BaSrNi2Sn2 [Cm], (001) biaxial strain, ε∥ = +1.5%, ε⊥ = 0 by PET-MAD-S 1.6 (machine-learned potential) → total energy per atom referenced to zero strain 3.585 meV/atom, average of the two in-plane principal stresses (tension taken as positive) 1.440 GPa
yavapaiite-type SrGeP2O8 [C2/m], +2.4% isotropic strain within the (001) plane by r²SCAN → longest P bond length in the first coordination shell 1.568 Å, εzz (z normal to the (001) plane) -1.291 %
chalcopyrite AgInS2 [I-42d], +1.5% isotropic strain within the (001) plane by HSE → theoretical energy gap 1.5 eV; vs observed: unstrained AgInS2 (I-42d): band gap 1.86 eV (300 K, polarized electroreflectance)
VTiNbS6 [Cm], uniaxial strain ∥ [010]: -2.25%, transverse dimensions constant by HSE06+D3(BJ) → total magnetic moment per atom 0.2 μB/atom
SnAu2H8 [P-1], +0.8% uniaxial deformation along [100] by LDA (remark: doubtful: the average over energy may be far from the value at the Fermi level itself, and can even change the other way) → density of electronic states g(E) within roughly 0.4 eV on either side of the Fermi level 0.052 states/eV per atom
Gd3S2F4 [I4/mmm], +3% uniaxial strain along [001] by HSEsol → mean atomic volume 16 A^3/atom
In2N [P63mc], on the lattice of Sc2N by r²SCAN → density of electronic states g(E) within roughly 0.2 eV on either side of the Fermi level 0.216 states/eV per atom
La2WO6 [Pmn21], -2.25% biaxial strain in the (001) plane, other dimensions held by rev-vdW-DF2 (remark: doubtful) → direction-averaged hole mass mh (harmonic mean) 2.378 m₀